First-principles data

| formula | symmetry | experiment | functional | V/N [Å³/atom] |
|---|---|---|---|---|
| trigonal In3 Ni2 | P-3m1, no. 164 | volume 17.65 Å³/atom (diffraction) | PBEsol | 17.2 |
| rutile TiO2 | - | volume 10.41 Å³/atom (diffraction) | r2SCAN | 10.5 |